Simulation summary

Ta4AlC3 in P63/mmc by optB86b-vdW => lattice constant a 3.125 Å, lattice constant c 24.171 Å; vs expt.: a = 3.112, c = 24.111 Å (293 K, diffraction)
orthorhombic iridium sulfide (Ir2S3) in No. 60 by BLYP => lattice constant a 8.717 Å, lattice constant b 6.175 Å, lattice constant c 6.320 Å
BaCuB2O5 in C2 by r2SCAN+D3 => lattice constant a 6.471 Å, lattice constant b 9.136 Å, lattice constant c 3.963 Å, cell angle β 96.18 degrees; vs expt.: a = 6.485, b = 9.165, c = 3.971 Å (on the paper's own axes)
B2 ScAl in Pm-3m by rVV10 => lattice constant a 3.370 Å; vs expt.: a = 3.45 Å (CsCl type, 298 K)
monoclinic Cu2GeS3 in No. 9 by B3LYP => lattice constant a 6.578 Å, lattice constant b 11.520 Å, lattice constant c 6.571 Å, cell angle β 108.44 degrees; vs expt.: a = 6.439, b = 11.316, c = 6.416 Å (powder XRD, on the paper's own axes)
wurtzite-stannite Li2CdGeS4 by PBE+D3 => lattice constant a 7.736 Å, lattice constant b 6.734 Å, lattice constant c 6.351 Å; vs expt.: a = 7.737, b = 6.85, c = 6.369 Å (296 K, diffraction, on the paper's own axes)
skutterudite LaRu4P12 by r2SCAN meta-GGA => lattice constant a 8.081 Å; vs expt.: a = 8.06 Å (filled skutterudite)
monoclinic I6 Pb5 S2 in No. 12 by revPBE (remark: it relaxed far from the starting structure) => lattice constant a 16.361 Å, lattice constant b 4.610 Å, lattice constant c 15.666 Å, cell angle β 100.29 degrees; vs expt.: a = 14.338, b = 4.437, c = 14.552 Å (single crystal, single-crystal X-ray diffraction, on the paper's own axes)
C15 HoRh2 by revTPSS => lattice constant a 7.427 Å; vs expt.: a = 7.426 Å (C15 Cu2Mg type)
red bronze KMo3O9 by revPBE+D3 => lattice constant a 14.752 Å, lattice constant b 7.679 Å, lattice constant c 6.423 Å, cell angle β 92.92 degrees
tetragonal Ba2 Cl2 Cu3 O4 in No. 139 by RPBE => lattice constant a 5.601 Å, lattice constant c 14.948 Å; vs expt.: a = 5.514, c = 13.824 Å (polycrystal, 298 K, XRD Rietveld refinement)
monoclinic Bi1 O12 P3 Pb3 in No. 9 by DFT (PBEsol) => lattice constant a 10.403 Å, lattice constant b 14.686 Å, lattice constant c 8.998 Å, cell angle β 125.25 degrees
hexagonal Sm-Pd-Al compound SmPd2Al3 in No. 191 by r2SCAN meta-GGA => lattice constant a 5.403 Å, lattice constant c 4.222 Å; vs expt.: a = 5.413, c = 4.2 Å (diffraction)
FeB-type HfSi in Pnma by r2SCAN+D4 => lattice constant a 6.852 Å, lattice constant b 3.765 Å, lattice constant c 5.217 Å; vs expt.: a = 6.889, b = 3.772, c = 5.223 Å (diffraction, on the paper's own axes)
Be4B in P4/nmm by optB86b-vdW => lattice constant a 3.344 Å, lattice constant c 7.011 Å; vs expt.: a = 3.369, c = 7.05 Å (diffraction)
Cr2GaC in P63/mmc by HSEsol => lattice constant a 2.945 Å, lattice constant c 12.547 Å; vs expt.: a = 2.898, c = 12.651 Å (Cr2AlC type)